{"formula": "AgGaSiO4", "sg": "R3c, no. 161", "xc": "PBEsol", "minimum principal strain per unit electric field along the polar axis [pC/N]": -2.22, "highest piezoelectric coupling k² for thickness-shear vibration [%]": 5.1, "max. clamped-film piezoelectric constant e31,f [C/m2]": 0.30, "maximum piezoelectric energy-harvesting FOM (e31,f)²/(ε_0ε_r) [GPa]": 2.3}
{"formula": "CaV4S8", "sg": "F-43m, no. 216", "xc": "r2SCAN", "enthalpy of formation [eV/atom]": -1.2}
{"formula": "inverse Heusler Co2FeAl", "observed": "Co2FeAl (Fm-3m): saturation magnetisation 1.23 T (bulk); CoFe0.5Al0.5 (Pm-3m): ordered moment 2.68 μB (film, 10 nm, for Fe, 300 K, XMCD sum rules)", "xc": "r2SCAN", "maximum on-site magnetic moment [Bohr magnetons]": 2.56, "saturation magnetisation μ_0M_s [T]": 1.45, "unsigned degree of spin polarisation at EF [%]": 54, "FM stabilisation energy against the most favourable competing order [meV per magnetic atom]": 93}
{"formula": "Cu2InAlSe2S2", "sg": "P1, no. 1", "xc": "r2SCAN", "calculated Eg^dir [eV]": 0.92}
{"formula": "Cs2SnGe3O9", "sg": "P63/m", "case": "(10-10) surface", "xc": "r2SCAN", "surface energy [J/m^2]": 1.0}
{"formula": "LuRu6P4(30-31) slab", "sg": "P-6m2, no. 187", "xc": "r2SCAN", "surface energy [J/m^2]": 2.2}
{"formula": "Hg2Cd2TeSe3", "sg": "C2", "xc": "r2SCAN+rVV10", "enthalpy of formation [eV/atom]": -0.4}
{"formula": "In2CTe", "sg": "I-42d", "xc": "HSE06", "calculated Eg^dir [eV]": 1.06}
{"formula": "NbW2C2", "sg": "R-3m", "xc": "r2SCAN", "total magnetic moment per atom [μB/atom]": 0.0}
{"formula": "Sn3O4", "sg": "P21/c, no. 14", "xc": "r2SCAN", "atomic volume [Å^3/atom]": 17}
{"formula": "Ga2Al4O9", "sg": "P-3c1", "xc": "HSE06", "calculated Eg^dir [eV]": 6.72, "calculated band gap including spin-orbit coupling [eV]": 6.67, "D_calc [g/cm^3]": 4.90, "energy relative to competing phases [meV atom⁻¹]": 18}
{"formula": "Sc2MoO6", "sg": "P321, no. 150", "case": "element: O", "xc": "r2SCAN, harmonic", "minimum optical phonon frequency at q = 0 (r2SCAN, imaginary given as negative) [cm-1]": 40, "maximum Γ-point phonon frequency ω_max (r²SCAN, no non-analytic term correction) [cm-1]": 816, "softest cell-doubling zone-boundary phonon in r2SCAN (imaginary frequencies given as negative) [cm-1]": 57, "r2SCAN most negative phonon frequency (0 if no imaginary modes) [cm-1]": 0, "maximum phonon wavenumber at the r2SCAN level [cm-1]": 816, "r²SCAN mean phonon frequency [cm-1]": 376}